Simulation summary

Calculations on trigonal AlBGaN3 (P3m1, trigonal) with PBEsol yield a minimum optical phonon frequency ω_min at the Γ point (imaginary modes negative) of 138.6 cm^-1.
With r2SCAN, we obtain for orthorhombic Ca3O9Sn2Zr (Cmmm, orthorhombic) (remark: doubtful) a directional harmonic mean hole mass ⟨1/m_h*⟩⁻¹ of 1.206 m₀.
With MS2, we obtain for trigonal Al3AsP2 (P3m1, trigonal) (uniaxial [0001] strain of -0.75%) a volume of 21.2 Å³/atom.
With r2SCAN, we obtain for monoclinic Cl2P2PtTi (P2/m, monoclinic) an average Ti-site bond length (6 nearest neighbors) of 2.527 Å.
Calculations on rhombohedral AlOScSi (R-3m, rhombohedral) with LDA yield a heat of formation of -1.58 eV per atom.
With PBE, we obtain for orthorhombic Ba2I2O (Cmmm, orthorhombic) a heat of formation of -2.07 eV per atom.
With SevenNet-l3i5 (machine-learned potential), we obtain for 3C-Ag a volume of 18.1 Å³/atom. As measured, it has a volume of 17.05 Å³/atom (293 K, diffraction).
Calculations on cubic Ce3In (Pm-3m, cubic) (+0.75% equibiaxial strain in (110)) with PBEsol yield an average DOS within approximately ±0.2 eV of the Fermi level of 3.306 states/eV per atom, an avg. Fermi velocity v_F of 1.226 10⁵ m/s, a spin polarization near the Fermi level of 35.83 %, a largest single-site spin moment (m_max) of 0.625 Bohr magnetons, a strain energy per atom of 0.588 meV per atom and an average in-plane normal stress (+ tensile, − compressive) of 0.824 GPa.
With PBE, we obtain for cubic NiS6Sr2W (Fm-3m, cubic) an average DOS within approximately ±0.2 eV of the Fermi level of 0.442 states/eV per atom.
Calculations on HfNbCN (R3m) with rev-vdW-DF2 (remark: doubtful: it includes the strain energy of another functional's geometry) yield a heat of formation of -1.31 eV per atom.
With SevenNet-0 (machine-learned potential), we obtain for cubic HfO6Pb2Zr (Fm-3m, cubic) a minimum optical phonon frequency ω_min at the Γ point (imaginary modes negative) of -175.2 cm^-1.
Calculations on Ba7CaSn8O24 (Pm-3m) with rigid-ion Morse (force field) yield a K_0 of 154 GPa.
With BLYP, we obtain for monoclinic CoO2Zn (Cm, monoclinic) (-1% equibiaxial strain in (001)) (remark: doubtful) an average DOS within approximately ±0.4 eV of the Fermi level of 0.372 states/eV per atom and a spin polarization near the Fermi level of -95.20 %.
With PBEsol, we obtain for rhombohedral BiLi3S3 (R3c, rhombohedral) (under an applied pressure of 15 GPa) a theoretical bandgap energy of 1.74 eV.
With PBE+D3(BJ), we obtain for trigonal HfPd2Se2Te4 (P3m1, trigonal) (-1.6% equibiaxial strain in (0001)) an average DOS within approximately ±0.2 eV of the Fermi level of 0.487 states/eV per atom, a strain energy per atom of 4.479 meV per atom and an average in-plane normal stress (+ tensile, − compressive) of -1.817 GPa.
Calculations on trigonal Ag2CuGe (P3m1, trigonal) (under an applied pressure of 5 GPa) with LDA (remark: doubtful) yield an avg. Fermi velocity v_F of 9.100 10⁵ m/s.